Calculated properties

Co₅Al₃ [Cmmm]
functional: DFT (LDA)
net magnetization: 0.4 μB/atom

Li5PSe [P4/mmm]
functional: DFT (r2SCAN)
remark: doubtful
hole effective mass (harmonic mean over directions): 0.478 m₀

TiCr₄Mo₂ [R-3m]
functional: SG4
calculated electronic band gap: 0.0 eV

FeCoNi₄Zn₂C₂ [I4/mmm]
functional: DFT-PBEsol
formation energy: -0.1 eV/atom

SrLuAgSSe2 [Cmcm]
functional: SevenNet-0 (machine-learned potential)
formation energy: -1.5 eV/atom

Co4PdPt3 [P-6m2]
functional: PBEsol+SOC
net magnetization: 1.1 μB/atom

Ti₂Ru₇ [Fmmm], using the Ti₂Al₇ cell parameters
functional: DFT (r2SCAN)
mean distance to the closest neighbouring atom: 2.571 Å
average distance from the Ru site to its first coordination shell: 2.837 Å

lithium niobate-type ZnGeO₃, -0.8% (11-20) biaxial strain
functional: DFT-PBEsol
atomic volume: 9 Å³ per atom

V₅Pd [C2/m], -0.75% (001) biaxial strain
functional: MEAM (force field)
remark: doubtful: it relaxed to a cell whose proportions differ from the given one's by over 8%
strain-induced change in total energy: 1.152 meV/atom
mean in-plane stress σ∥ (positive = tensile): -1.766 GPa

HfSnW₂O₁₀ [Cm]
functional: DFT (r2SCAN)
hole effective mass (harmonic mean over directions): 2.492 m₀

FePtNi3 [Cmcm], on the lattice of FeCoNi3
functional: DFT-PBEsol
net magnetization: 1.0 μB/atom

Mg₅Pd₄Fe [P4/mmm]
functional: DFT (r2SCAN)
atomic volume: 16 Å³ per atom

HfZr₄C₄As [I4/mmm]
functional: DFT (LDA)
average DOS within approximately ±0.2 eV of the Fermi level: 0.209 states/eV per atom

Sc2O2Se [P-3m1]
functional: HSEsol
atomic volume: 14 Å³ per atom

Cr3RuAl4 [P4/mmm]
functional: mBEEF
589 nm reflectivity: 46.58 %
refractive index at 589 nm: 3.521
extinction coefficient κ (λ = 589 nm): 2.434
refractive index at 193 nm: 2.360
extinction coefficient κ (λ = 193 nm): 1.942

ordered CsEuP₀.₅As₀.₅ [P4mm]
functional: DFT (r2SCAN)
atomic volume: 38 Å³ per atom

ordered PbS₀.₂₅Se₀.₅Te₀.₂₅ [Cccm]
functional: PET-MAD-S 1.6 (machine-learned potential)
transverse elastic wave velocity in the polycrystal: 1.668 km s⁻¹
Debye temperature derived from elastic moduli: 177.8 K

CuAu-ordered CuInS2 [P-4m2], +0.5% uniaxial strain along [110]
functional: DFT (r2SCAN)
median optical transition energy: 4.531 eV
strain-induced change in total energy: 0.062 meV/atom
σ (uniaxial, tension positive): 0.219 GPa

C₂H₃N [P2₁/c], at 1.5 GPa
functional: HSE06+BSE
Eb (lowest direct exciton): 3.454 eV
first bright exciton energy EX: 6.165 eV
index of refraction at 589 nm (excitons included): 1.688
measured: C2H3N (P21/c): refractive index = 1.459 (film, at 670 nm, 140 K, two-laser interferometry)

Zr6CuP2 [P-62m]
functional: DFT (r2SCAN)
remark: without LO-TO splitting
highest-frequency Γ mode without LO–TO splitting: 299 cm⁻¹

HfPd₂Cu [P4/mmm]
functional: DFT (r2SCAN)
average DOS within approximately ±0.2 eV of the Fermi level: 0.289 states/eV per atom
mean carrier speed at the Fermi energy: 6.775 10⁵ m/s
relative energy E_rel (reference: I4/mmm structure): 68.20 meV/atom

HfZr2Pd4As4 [Pm]
functional: TPSS
remark: doubtful: it includes the strain energy of another functional's geometry
formation energy: -0.8 eV/atom

Ag₇Mg [Fmmm]
functional: DFT (LDA)
calculated electronic band gap: 0.0 eV

InAl4PAs4 [Imm2]
functional: DFT (r2SCAN)
shear modulus (VRH average): 42.15 GPa
VRH Young's modulus: 106.5 GPa
Poisson's ratio (Voigt–Reuss–Hill average): 0.264
estimated Vickers hardness (empirical correlation): 6.364 GPa
vL (polycrystal): 5.779 km s⁻¹

Zr₃WSe₆ [R-3]
functional: DFT-PBEsol
atomic volume: 21 Å³ per atom

Ba₃In₂As₂P₂ [Cm], +1.5% equibiaxial strain in (001), other strain components zero
functional: hybrid DFT (HSE06)
calculated direct gap Eg,dir: 1.071 eV
strain-induced change in total energy: 3.148 meV/atom
mean in-plane stress σ∥ (positive = tensile): 1.123 GPa

MoRuCo [P63/mmc]
functional: PET-OMat-S (machine-learned potential)
elastic modulus C44: 109.0 GPa
Poisson's ratio (Voigt–Reuss–Hill average): 0.283
vL (polycrystal): 6.472 km s⁻¹
transverse elastic wave velocity in the polycrystal: 3.560 km s⁻¹
Debye temperature derived from elastic moduli: 499.6 K

La5V2O12 [C2/m], spins ferromagnetic
functional: DFT (r2SCAN)
atomic volume: 15 Å³ per atom

FeCoAl [I4mm]
functional: DFT-PBEsol
remark: without LO-TO splitting
highest-frequency Γ mode without LO–TO splitting: 348 cm⁻¹

CrV₂CN₂ [Fmmm], +0.5% (001) biaxial strain
functional: DFT-PBEsol
average DOS within approximately ±0.4 eV of the Fermi level: 0.742 states/eV per atom
highest spin magnetic moment among all atomic sites: 1.230 μ_B
strain-induced change in total energy: 0.899 meV/atom
mean in-plane stress σ∥ (positive = tensile): 3.649 GPa

WN [Pnma]
functional: hybrid DFT (HSE06)
compression modulus: 393 GPa
measured: WN (P-6m2): bulk modulus = 383 GPa

ordered Na₂Al₀.₅Ga₀.₅F₅ [C2/m], shear strain of +3.6% between the [100] and [010] directions
functional: DFT (r2SCAN)
median optical transition energy: 16.44 eV
strain-induced change in total energy: 0.910 meV/atom
shearing stress (τ): 0.633 GPa